First-principles data

Crystal, Symmetry, System, Method, Remark, Result, experiment
alpha-gallium nitride, -, -, r2SCAN, -, incompressibility 189 GPa, "bulk modulus 210 GPa (wurtzite, Brillouin scattering)"
LiEuPSe4, "Ama2, no. 40", on the r2SCAN+rVV10 structure, B3LYP, -, theoretical E_g^dir 1.60 eV, optical gap 2.0 eV (at an unstated temperature)
tetraindium tritelluride (In4Te3), "Pnnm, no. 58", -, "r²SCAN, corrected for spin-orbit coupling", -, E_f -0.39 eV/atom, "formation enthalpy -235.5 kJ/mol (powder, 298.15 K, bomb calorimetry of the reaction with Te to InTe)"
cubic uranium dioxide, -, -, BLYP, -, net magnetization 0.67 μB/atom, -
sodium bromate (NaBrO3), "P213, no. 198", -, PBE+D3, "of the electrons alone, at long wavelengths", n 1.68; birefringence δ 0.000, "refractive index 1.6168 (cubic, at 589 nm)"
tetragonal dimanganese boride, -, -, r2SCAN, -, lattice parameter a 5.102 Å; c 4.235 Å, "a = 5.148, c = 4.208 Å (CuAl2 type, X-ray diffraction)"
BiVO2(SeO3)2, "P21/c, no. 14", -, BLYP, it relaxed far from the starting structure, E_f -1.34 eV/atom, -
cesium hexafluorohafnate (Cs2HfF6), "P-3m1, no. 164", -, r²SCAN0, -, highest Γ phonon frequency (with NAC) 595 cm-1, -